{"compound": "MnNi6Zn", "space_group": "No. 187", "method": "PBEsol", "magnetic moment [μ_B/atom]": 0.70}
{"compound": "TiSSe", "space_group": "No. 24", "method": "GFN1-xTB (tight binding)", "remark": "doubtful: it relaxed to a cell whose proportions differ from the given one's by over 8%", "V/N [Å3/atom]": 23.3}
{"compound": "Ca2ScAgTe4", "space_group": "No. 10", "method": "PBEsol", "G_H [GPa]": 22.93, "E_VRH [GPa]": 59.64, "ν_VRH": 0.300, "longitudinal sound speed in the polycrystalline material [km s⁻¹]": 3.834, "transverse elastic wave velocity in the polycrystal [km s⁻¹]": 2.048, "Debye temperature from elastic constants [K]": 223.7}
{"compound": "In3GaAl2N6", "space_group": "No. 8", "method": "PET-MAD-S 1.6 (machine-learned potential)", "longitudinal sound speed in the polycrystalline material [km s⁻¹]": 6.873, "transverse elastic wave velocity in the polycrystal [km s⁻¹]": 3.771, "Debye temperature from elastic constants [K]": 533.1}
{"compound": "La4ZnAg5", "space_group": "Amm2", "method": "PET-MAD-S 1.6 (machine-learned potential)", "G_H [GPa]": 16.55, "E_VRH [GPa]": 44.97, "ν_VRH": 0.358, "longitudinal sound speed in the polycrystalline material [km s⁻¹]": 3.169, "transverse elastic wave velocity in the polycrystal [km s⁻¹]": 1.490, "Debye temperature from elastic constants [K]": 168.9}
{"compound": "Tl2NiH4", "space_group": "No. 139", "method": "PET-OMat-S (machine-learned potential)", "remark": "without LO-TO splitting", "highest-frequency Γ mode without LO–TO splitting [1/cm]": 1808}
{"compound": "V2Al", "space_group": "No. 63", "method": "r2SCAN+D3(BJ)-ATM", "formation energy [eV/atom]": -0.20}
{"compound": "MgPtNiIn", "space_group": "No. 216", "method": "HSEsol", "calculated band gap [eV]": 0.00}
{"compound": "In4PAsSb2", "space_group": "I-42m", "method": "PBEsol", "relative energy E_rel (reference: P-4m2 ordering) [meV atom⁻¹]": -6.254}
{"compound": "1T-TaTe2", "space_group": "No. 164", "experimental value": "TaTe2 (C2/m): volume 26.32 Å³/atom (diffraction)", "method": "LDA", "V/N [Å3/atom]": 25.1}
{"compound": "Ba3IrO6", "space_group": "No. 12", "system": "(010) plane strained biaxially by -2.4%", "method": "HSE06", "largest Ir–ligand distance in the first coordination shell [Å]": 1.935, "lattice strain Δd/d_0 of the (010) planes [%]": 2.510}
{"compound": "Mn2CoAl", "space_group": "No. 216", "system": "(110) plane strained biaxially by +1.5%", "method": "N12", "remark": "doubtful", "V/N [Å3/atom]": 11.3}
{"compound": "C6H16O14", "space_group": "No. 2", "system": "-1.5% biaxial strain parallel to (001), zero out-of-plane strain", "method": "r2SCAN+D3(BJ)", "hole eff. mass (directional harmonic avg.) [m_0]": 1.757, "average in-plane stress (σ_xx + σ_yy)/2 (tensile > 0) [GPa]": -1.336}
{"compound": "layered LiCrO2", "space_group": "R-3m", "system": "+0.8% uniaxial strain along [0001]", "method": "HSE03", "remark": "not the ground state", "calculated band gap [eV]": 3.81}
{"compound": "CoRh2Se2O2", "space_group": "No. 74", "method": "r2SCAN", "density ρ [g/cc]": 7.810, "average nearest-neighbor distance ⟨d_NN⟩ [Å]": 2.129, "a [Å]": 6.604, "lattice parameter b [Å]": 6.687, "cell parameter along the c axis [Å]": 8.757, "O-site bond length averaged over the 4 nearest neighbours [Å]": 2.083}
{"compound": "MnRu2Ga", "space_group": "No. 166", "system": "(10-10) plane strained biaxially by +0.75%", "method": "r2SCAN", "V/N [Å3/atom]": 13.4}